wolframite-type MgWO4 (P2/c), no spin; PBE; theoretical band gap: 3.33 eV [observed: MgWO4 (P2/c): band gap 4.95 eV (77 K, excitation threshold of thermally stimulated luminescence)]
Cs₂ThCl₆ (Fm-3m); r2SCAN0; theoretical band gap: 7.62 eV
Hf₃Pt₄Sb₄ (I-42m), start: r²SCAN; GW (G0W0@r2SCAN); theoretical band gap: 1.23 eV
CsGeBr₂Cl (Cm); HSE06; theoretical band gap: 1.42 eV
Zr2Ir3Sn (R-3m); r2SCAN; theoretical band gap: 0.00 eV
CoMn₂Cr₂O₈ (Imm2); r2SCAN; theoretical band gap: 0.73 eV
K4PtSe5 (Pmm2); r2SCAN+rVV10; theoretical band gap: 1.14 eV
Na3MoRh2As3 (P21/m); r2SCAN; theoretical band gap: 0.00 eV
GeP (germanium phosphide) (Cmmm); r2SCAN+D4; theoretical band gap: 0.00 eV [observed: GeP (C2/m): band gap 0.9 eV]
Li2TiGeO5 (Aem2); HSE06; theoretical band gap: 5.53 eV
Mn2SiSe4 (Pnma); HSE06; theoretical band gap: 1.87 eV
Zr5Ta3C7 (Cm); PBE; theoretical band gap: 0.00 eV
CaLu₂HfO₆ (Pmn2₁); HSE06; theoretical band gap: 4.78 eV
Pb₂CdCl₆ (Pmc2₁); HSE06; theoretical band gap: 3.50 eV
LaAcH₂Cl₄ (Pm); HSE06; theoretical band gap: 5.76 eV
CsHgSb (P-6m2); HSEsol; theoretical band gap: 0.00 eV